## Rb6Te2SeS in No. 143
HSE06 results
cell volume per atom: 42.0 Å^3/atom

## MoRu2Ag in P4/mmm
MACE-MPA-0 (machine-learned potential) results
cell volume per atom: 15.4 Å^3/atom

## FeB in P-6m2
PBEsol results
cell volume per atom: 8.0 Å^3/atom
expt.: FeB (Pnma): volume = 8.23 Å³/atom (300 K, diffraction)

## Sr2Pd2Ag in No. 12
GAM results
cell volume per atom: 27.3 Å^3/atom

## Zr5TaC2N4 in P-6m2
PBEsol results
cell volume per atom: 11.8 Å^3/atom

## LaYCu2O2Te2 in P4mm
r²SCAN results
cell volume per atom: 19.6 Å^3/atom

## Ru3Pd3Ge2Si in Amm2
PBEsol results
cell volume per atom: 14.2 Å^3/atom

## CdIn2Te2Se2 in No. 5
r²SCAN results
cell volume per atom: 33.0 Å^3/atom

## BaMgPH in No. 186, -2% biaxial strain in the (0001) plane
PBEsol+D3(BJ)+SOC results
cell volume per atom: 21.0 Å^3/atom

## MoNbCN in P21/m
r²SCAN results
cell volume per atom: 10.9 Å^3/atom

## In3GaSbPAs2 in No. 8
SevenNet-l3i5 (machine-learned potential) results
cell volume per atom: 28.9 Å^3/atom

## CdZnS2 in No. 160, -2.4% uniaxial strain along [0001]
Stillinger-Weber (force field) results
cell volume per atom: 21.9 Å^3/atom

## 2H-CuAlO2 in P63/mmc, -3% uniaxial strain along [1-100]
MS-B86bl results
cell volume per atom: 10.0 Å^3/atom
expt.: unstrained CuAlO2 (P63/mmc): volume = 9.99 Å³/atom (diffraction)

## Sn2Ge2SSe3 in No. 6, +3% biaxial strain in the (001) plane
rVV10 results
cell volume per atom: 27.3 Å^3/atom

## Rb2SCl6 in Fm-3m, +1% uniaxial strain along [111]
r2SCAN+D4 results
cell volume per atom: 26.9 Å^3/atom

## La2Ge2Se in No. 166, at 8 GPa
r2SCAN+SOC results
cell volume per atom: 23.6 Å^3/atom

## Ba3In2O5Se in P4/mmm
r²SCAN results
cell volume per atom: 19.0 Å^3/atom

## CaAg2In in No. 225
LDA results
cell volume per atom: 19.9 Å^3/atom

## Ba4Hf3O10 in No. 139, at 8 GPa
MACE-MPA-0+D3(BJ) (machine-learned potential) results
cell volume per atom: 14.8 Å^3/atom

## InAl3Sb4 in No. 156
r²SCAN results
cell volume per atom: 30.8 Å^3/atom

## wurtzite gallium phosphide, +0.75% biaxial strain in the (10-10) plane
PET-OMat-S (machine-learned potential) results
cell volume per atom: 21.1 Å^3/atom
expt.: unstrained GaP (F-43m): volume = 20.24 Å³/atom (diffraction)

## KAlSe2 in No. 5
PET-MAD-S 1.6 (machine-learned potential) results
cell volume per atom: 34.4 Å^3/atom

## Cu2ScAlS3Se in No. 1
PET-MAD-S 1.6 (machine-learned potential) results
cell volume per atom: 20.3 Å^3/atom

## RhCd2Zn3 in No. 123
HSE06 results
cell volume per atom: 16.6 Å^3/atom